Task: estimate the LDA result for Ba2Hg2O3I2 (C2/m, No. 12).
Answer: magnetization M 0.00 μB/atom

Task: estimate the r²SCAN result for Cs2O (Fm-3m).
Answer: magnetization M 0.00 μB/atom

Q: What does HSE06 give for LaBiO2Te (Cmcm)?
A: The calculated smallest valence-to-conduction band separation at the same k-point is 1.94 eV.

Task: estimate the r²SCAN+U result for MnTeO3 (Pnma, No. 62).
Answer: theoretical density 5.83 g/cc and energy above the lowest-energy combination of other phases 38 meV/atom

Task: estimate the r²SCAN result for NaHfReH6 (P3m1).
Answer: theoretical density 6.93 g/cc, energy above the lowest-energy combination of other phases 123 meV/atom and E_coh 3.45 eV atom⁻¹

Q: What does r²SCAN+U give for KUWO6 (P4/nmm, No. 129)?
A: The enthalpy of formation is -2.73 eV atom⁻¹.

Q: What does r²SCAN give for ZrRu2Si2 (I4/mmm, No. 139)?
A: The shear modulus μ is 90.8 GPa and the Young's modulus is 237 GPa.

Task: estimate the r²SCAN result for FeZrF6 (Fm-3m).
Answer: average volume per atom 16.8 Å3/atom

Task: estimate the r²SCANh result for ZnBe3Se4 (I-42m, No. 121).
Answer: magnetization M 0.00 μB/atom

Task: estimate the r²SCAN result for Li3Mo6S8 (R3, No. 146).
Answer: average volume per atom 17.3 Å3/atom

Task: estimate the r²SCAN+U result for CuCo6O7 (C2/m, No. 12).
Answer: magnetization M 0.00 μB/atom

Q: What does r²SCAN+U give for γ-Pb3V2O8?
A: The calculated smallest valence-to-conduction band separation at the same k-point is 3.46 eV.

Task: estimate the r²SCAN result for LaPtBiSb (P4/nmm).
Answer: average volume per atom 27.1 Å3/atom

Q: What does PBEsol+DMFT at 600 K give for Li6Mn2O5 (C2) (double counting: following, kelvin: 600)?
A: The share of the density of states projected onto magnetic ions at the poorer gap edge in dynamical mean-field theory (0 if there is no gap or a wide band sets it) is 34 %.

Q: What does r²SCAN give for B27-TiB?
A: The average volume per atom is 10.6 Å3/atom.
Experiment gives it a volume of 10.67 Å³/atom (diffraction).

Task: estimate the HSE06 result for c-Na3SbS4.
Answer: calculated smallest valence-to-conduction band separation at the same k-point 3.14 eV